First-principles data

At the HSE06 level, Pd<sub>2</sub>Al (P6<sub>3</sub>/mmc, hexagonal) (in the unit cell of Pd<sub>2</sub>Pb) shows a calculated band gap of 0.00 eV.
According to r2SCAN+D3(BJ), C6H4ClNO (P21) (at 1.5 GPa) has a calculated band gap of 1.08 eV.
According to rev-vdW-DF2, ZnSe (P-3m1, trigonal) has a calculated band gap of 1.33 eV. As measured, ZnSe (F-43m) has a band gap of 2.7 eV (p-type).
According to LAK, cubic TaC ((111)-plane biaxial strain: -2.4%) has a calculated band gap of 0.00 eV.
According to DD-RSH-CAM, MgAsP (Pna2<sub>1</sub>, orthorhombic) has a calculated band gap of 2.12 eV.
At the rVV10 level, C<sub>19</sub>H<sub>15</sub>NO<sub>6</sub>S<sub>4</sub> (P-1, triclinic) (pressurized to 0.5 GPa) shows a calculated band gap of 0.72 eV.
According to BEEF-vdW, ZnAlAsSe (R3m, rhombohedral) has a calculated band gap of 1.31 eV.
At the PBEsol level, Ca<sub>3</sub>AsClBr<sub>2</sub> (P4/mmm, tetragonal) shows a calculated band gap of 1.54 eV.
At the HSE06 level, LiGe<sub>2</sub> (R-3m, rhombohedral) (+3% axial strain in the [0001] direction) shows a calculated band gap of 0.00 eV.
At the SCAN level, La2Zr2O7 (Fd-3m) (-2% biaxial strain in the (001) plane) shows a calculated band gap of 4.45 eV.
At the HSE06 level, TiMo<sub>2</sub>SiN<sub>2</sub> (P4mm, tetragonal) shows a calculated band gap of 0.00 eV.
According to mBJ, Ga3Al5As8 (P1) has a calculated band gap of 2.10 eV.
At the HSE06 level, SrMnCl4 (P2/m) shows a calculated band gap of 4.95 eV.
According to optB88-vdW, Cu<sub>2</sub>CdSnTe<sub>4</sub> (I-42m, tetragonal) ((110)-plane biaxial strain: +2.4%) has a calculated band gap of 0.00 eV.
At the PBEsol+D3(BJ) level, Cu4Zn2SiGeS8 (C2) (+1% uniaxial strain along [010]) shows a calculated band gap of 0.90 eV.
According to HISS, B2 VRu has a calculated band gap of 0.00 eV. In experiments on VRu (Pm-3m), the band gap is 0 eV (CsCl type, a metal, no gap).
At the HSE06+D3 level, CBrN (Imm2) shows a calculated band gap of 6.36 eV.
At the PBEsol level, CsKAu<sub>2</sub>Cl<sub>8</sub> (C2, monoclinic) shows a calculated band gap of 2.00 eV.
According to HSE06, K<sub>3</sub>RbMgP<sub>2</sub> (R3m, rhombohedral) has a calculated band gap of 1.16 eV.
At the r2SCAN level, Na<sub>2</sub>NiSnO<sub>4</sub> (P2/m, monoclinic) (collinear up-up-down state) shows a calculated band gap of 1.93 eV.
According to HSE06+D3(BJ), TiSn<sub>3</sub>S<sub>2</sub>Se<sub>4</sub>Te<sub>2</sub> (P3m1, trigonal) (in the unit cell of TiMo<sub>3</sub>S<sub>2</sub>Se<sub>4</sub>Te<sub>2</sub>) has a calculated band gap of 0.00 eV.
According to HSE06, scheelite-type CaMoO4 (I41/a) (at 8 GPa) has a calculated band gap of 5.00 eV. When CaMoO4 (tetragonal scheelite, I41/a) at ambient pressure is measured, the band gap is 4.5 eV (single crystal, optical absorption).
At the HSE06 level, MoAs2 (Cmc21) (+2% biaxial strain in the (001) plane, other dimensions held) shows a calculated band gap of 0.00 eV. When unstrained MoAs2 (C2/m) is measured, the band gap is 0 eV (a metal, no gap).
According to HSE06, CsNbO<sub>3</sub> (R3m, rhombohedral) has a calculated band gap of 4.83 eV.